With rVV10, we obtain for CdMgS2 (#187) an atomic volume of 26.9 Å³ per atom. With GFN1-xTB (tight binding), we obtain for corundum-type Ti2O3 (R-3c) (+0.5% uniaxial strain along [11-20]) an atomic volume of 9.5 Å³ per atom. Experiment gives unstrained Ti2O3 (R-3c) a volume of 10.44 Å³/atom (diffraction). Calculations on VSe (#63) with PET-OMat-S (machine-learned potential) (remark: doubtful: it relaxed to a cell whose proportions differ from the given one's by over 8%) yield an atomic volume of 17.9 Å³ per atom. Experimentally, VSe (P63/mmc) has a volume of 16.59 Å³/atom (diffraction). Calculations on Zn2STe (#156) with Stillinger-Weber (force field) yield an atomic volume of 24.3 Å³ per atom.